{"formula": "Cu2InBTe2Se2", "sg": "P1", "xc": "PET-MAD-S 1.6 (machine-learned potential)", "volume per atom [Å^3/atom]": 23.1}
{"formula": "antiperovskite Mn4N", "sg": "Pm-3m", "case": "at 12 GPa", "xc": "HSE06", "volume per atom [Å^3/atom]": 12.3, "expt.": "Mn4N (Pm-3m) at ambient pressure: volume 11.57 Å³/atom (diffraction)"}
{"formula": "Al4N3P", "sg": "Cm, monoclinic", "xc": "LDA", "volume per atom [Å^3/atom]": 12.3}
{"formula": "CaRhZn", "sg": "Imma, orthorhombic", "xc": "PBEsol", "volume per atom [Å^3/atom]": 17.5}
{"formula": "Ga4NSb2As", "sg": "I-42m", "xc": "PBEsol", "volume per atom [Å^3/atom]": 21.8}
{"formula": "K2GaH5", "sg": "P4/mmm, tetragonal", "xc": "PBEsol+D3(BJ)", "volume per atom [Å^3/atom]": 14.1}
{"formula": "CaLaFe2C2", "sg": "Imma, orthorhombic", "xc": "PET-OMat-S (machine-learned potential)", "volume per atom [Å^3/atom]": 17.2}
{"formula": "CsN3", "sg": "R-3m, rhombohedral", "xc": "HSE06", "volume per atom [Å^3/atom]": 28.2}
{"formula": "Ta5Ru", "sg": "Cmmm", "case": "+4.5% uniaxial strain along [100]", "xc": "r2SCAN", "volume per atom [Å^3/atom]": 17.4}
{"formula": "zinc-blende Si0.5Ge0.5", "xc": "HSE06", "volume per atom [Å^3/atom]": 21.3}
{"formula": "La6Cu3Ni", "sg": "Amm2, orthorhombic", "xc": "HSE12s+SOC", "volume per atom [Å^3/atom]": 27.7}
{"formula": "AlCdPt2In2", "sg": "P-4m2, tetragonal", "xc": "PET-OMAD-S (machine-learned potential)", "volume per atom [Å^3/atom]": 20.5}